First-principles data

| Compound | Space group | Case | Method | Remark | Result | lab value |
|---|---|---|---|---|---|---|
| IrPd2NiSi2 | P3m1 | - | PET-OMat-S (machine-learned potential) | - | bulk elastic modulus 150 GPa | - |
| WCu | P4/mmm, #123 | (001) in-plane biaxial strain of -2% | DFT-PBEsol | - | density of states within about 0.2 eV of the Fermi energy 0.670 states/eV per atom; mean Fermi speed 5.629 10⁵ m/s; average of the two in-plane principal stresses (tension taken as positive) -6.391 GPa | - |
| RbO4I | F-43m, #216 | P = 1.5 GPa | MACE-MPA-0 (machine-learned potential) | - | average volume per atom 22.8 Å³/atom | RbO4I (I41/a) at ambient pressure: volume 19.04 Å³/atom (diffraction) |
| SnHfO4 | Cmmm, #65 | - | AM05 | - | average volume per atom 12.4 Å³/atom | - |
| CrSi2 | P6_422, #181 | +2.4% uniaxial deformation along [0001], cell otherwise fixed | DFT-PBE | - | directionally averaged hole effective mass (harmonic mean) 1.161 m_e; elastic strain energy 7.924 meV atom⁻¹; uniaxial stress (+ tensile, − compressive) 8.871 GPa | unstrained CrSi2 (C40, P6222): hole mass 3.2 m_e (density-of-states) |
| MnBiSbTe4 | - | two-dimensional (2D) nanosheet, both in-plane lattice constants changed by +1.2% | DFT-PBE | - | total magnetic moment per atom 0.71 μB/atom | - |
| Ge7C | P3m1, #156 | - | DFT (LDA) | - | Hill-averaged shear modulus GH 58.21 GPa; isotropic Young's modulus in the Voigt–Reuss–Hill (VRH) scheme 142.2 GPa; elastic stiffness coefficient c11 159.9 GPa; elastic stiffness coefficient c12 52.00 GPa; elastic stiffness coefficient c13 33.76 GPa; elastic stiffness coefficient c33 210.2 GPa | - |
| B20 FeSi | - | P = 4 GPa | DFT (LDA) | - | softest optical mode frequency at q = 0 (negative if unstable) 219.0 cm-1 | - |
| NiAuSn6Bi2 | C2, #5 | - | DFT-PBE | - | calculated band gap 0.00 eV | - |
| Ir5CoAl6 | Cmmm | +1% uniaxial strain along [100] | PET-OMat-S (machine-learned potential) | - | average volume per atom 13.5 Å³/atom | - |
| ordered Ta0.75Nb0.25C | Pm-3m, #221 | (001) in-plane biaxial strain of +0.8% | DFT-PBEsol | doubtful: it includes the strain energy of another functional's geometry | elastic strain energy 8.700 meV atom⁻¹ | - |
| EuScMn4P4 | P2/m | +2.4% uniaxial strain along [010], other dimensions held | DFT-PBEsol | - | maximum local spin moment 6.357 μB; elastic strain energy 5.124 meV atom⁻¹; uniaxial stress (+ tensile, − compressive) 4.716 GPa | - |
| GeSi2O6 | C222, #21 | (001) in-plane biaxial strain of -1% | DFT (LDA) | - | elastic strain energy 1.149 meV atom⁻¹; average of the two in-plane principal stresses (tension taken as positive) -1.116 GPa | - |
| GaB3N2As2 | Pmm2, #25 | - | DFT (LDA) | - | average volume per atom 13.2 Å³/atom | - |
| In3Al2B3N8 | Pmm2 | - | PBEsol+D3(BJ) | doubtful: it includes the strain energy of another functional's geometry | enthalpy of formation -0.21 eV atom⁻¹ | - |
| CdZn4S5 | P3m1 | +2% biaxial strain in the (0001) plane | mBJ | - | calculated band gap 2.96 eV | CdZn4S5 (alloy, F-43m): band gap 3.25 eV (film, 190 nm, optical absorption) |
| VNi2Si | Fm-3m, #225 | - | DFT-PBEsol | without LO-TO splitting | maximum zone-center phonon frequency (no LO-TO splitting) 301 cm-1 | - |
| ordered Ge0.5Si2.5N4 | Pm, #6 | (001) in-plane biaxial strain of -0.75% | DFT-PBE | - | a 7.657 Å; cell length b 2.933 Å; c lattice constant 7.759 Å; calculated density 3.558 g/cm3; mean nearest-neighbour distance 1.745 Å; shortest Si–neighbor distance in the first coordination shell 1.724 Å | - |
| ZnNi2O4 | Imma, #74 | uniaxial [100] strain of -2.25% | DFT-PBEsol | - | a 5.588 Å; cell length b 5.758 Å; c lattice constant 8.408 Å; calculated density 6.059 g/cm3; mean nearest-neighbour distance 1.916 Å; shortest O–neighbor distance in the first coordination shell 1.907 Å | - |
| ordered Ta0.6Nb0.4C | C2/m, #12 | (010) in-plane biaxial strain of -2.4% | PET-OMat-S (machine-learned potential) | - | average volume per atom 11.0 Å³/atom | - |
| SnO | Cmc21 | - | HSE06@PBE | - | calculated band gap 2.08 eV | SnO (P4/nmm): band gap 0.7 eV (indirect, optical absorption) |
| ordered W0.5Mo0.5Si2 | P2, #3 | (001) in-plane biaxial strain of -3% | DFT-PBEsol | - | average of the two in-plane principal stresses (tension taken as positive) -15.91 GPa | - |
| ReMoSe4 | P-3m1, #164 | - | r2SCAN+rVV10 | - | density of states within about 0.4 eV of the Fermi energy 0.446 states/eV per atom | - |
| YSc2InN4 | P4mm, #99 | - | DFT-PBEsol | doubtful: it includes the strain energy of another functional's geometry | enthalpy of formation -1.40 eV atom⁻¹ | - |